How well do first-principles methods describe U3Fe2Si7 (Cmmm)?

Volume: calculated: r2SCAN 16.44 Å³/atom; PBE 16.22 Å³/atom | lab: 16.44 Å³/atom (diffraction)
Density: calculated: PBE 8.72 g/cm³; r2SCAN 8.6 g/cm³ | lab: 8.6 g/cm³ (X-ray density, X-ray diffraction)